A freestanding sheet of GeMoTe3 was studied in DFT-PBEsol (remark: doubtful: the gap is so narrow that the bands may be crossed or inverted), where its computed band gap equals 0.03 eV.
ScAu2FeO4 (C2/m, No. 12) was studied in SevenNet-0 (machine-learned potential), where its B_0 equals 133 GPa.
stishovite (SiO2) (P42/mnm) was studied in DFT-PBEsol, where its computed band gap equals 5.14 eV. Measurements on it find an optical gap of 8.75 eV (single crystal, 290 K, optical absorption threshold).
Within HSE06@PBE, ordered SrHf0.5Zr0.5O3 (P4/mmm, No. 123) is found to have a computed band gap of 5.32 eV.
ordered Cd0.4Zn0.6O (R3m, No. 160) was studied in PBE+D3(BJ) (remark: doubtful: it includes the strain energy of another functional's geometry), where its formation energy from the elements equals -1.20 eV/atom.
cubic K2SnBr6 (in the K2SeBr6 lattice) was studied in DFT-PBE (remark: doubtful), where its direction-averaged hole mass m_h (harmonic mean) equals 1.161 m_e.
Within PET-OMat-S (machine-learned potential), InGaPSb (P3m1) is found to have a min. optical phonon freq. at Γ (imag. as negative) of 38.74 1/cm.
Within rigid-ion Morse (force field), ScAlO3 perovskite (Pnma) (-1.5% uniaxial strain along [001]) is found to have a volume per atom of 9.4 A^3/atom. In the lab, unstrained ScAlO3 (Pnma) shows a volume of 9.30 Å³/atom (diffraction).
ordered Cd0.25Zn0.75O (P-43m, No. 215) was studied in DFT-PBEsol, where its B_0 equals 133 GPa.
Within rigid-ion Morse (force field), α-quartz GeO2 (P3221) (remark: without LO-TO splitting) is found to have a maximum zone-center phonon frequency (no LO-TO splitting) of 1040 1/cm. When GeO2 (P3221) is measured, the highest zone-centre phonon is 960 cm⁻¹ (Raman).
Bi2ScAlO6 (P4/mmm, No. 123) was studied in PW91, where its volume per atom equals 12.2 A^3/atom.
LiCuMn2O4 (P-1, No. 2) was studied in DFT-PBE, where its a-axis lattice constant equals 3.235 Å, its cell length b equals 5.235 Å, its c-axis lattice parameter equals 5.844 Å, its volumetric mass density equals 4.229 g/cm3, its mean distance to the closest neighbouring atom equals 1.846 Å and its minimum first-shell distance around Cu equals 1.819 Å.
MoSiC2 (P63mc, No. 186) (ε_biax = -1% in the (10-10) plane) was studied in AM05, where its D(E) averaged from about 0.2 eV below to about 0.2 eV above E_F equals 0.344 states/eV per atom.
Within DFT-PBE, NbSn3S8 (P-6m2, No. 187) (in the NbSn3Se8 lattice) (remark: doubtful) is found to have a D(E) averaged from about 0.4 eV below to about 0.4 eV above E_F of 0.368 states/eV per atom.
Within DFT-r2SCAN, TaRuCoAl (P4mm, No. 99) (ε_biax = +1.5% in the (001) plane) is found to have a D(E) averaged from about 0.2 eV below to about 0.2 eV above E_F of 0.456 states/eV per atom, an average Fermi velocity of 3.443 10⁵ m/s, a total energy per atom referenced to zero strain of 8.414 meV per atom and an average in-plane stress (σ_xx + σ_yy)/2 (tensile > 0) of 6.590 GPa.
InBN2 (I-42d, No. 122) was studied in PET-OMAD-S (machine-learned potential), where its stiffness matrix element C44 equals 168.3 GPa, its VRH Poisson's ratio equals 0.270, its longitudinal wave velocity of the polycrystalline aggregate equals 7.564 km/s, its transverse acoustic velocity v_T in polycrystalline form equals 4.247 km/s and its Debye temperature Θ_D from the average sound velocity equals 663.2 K.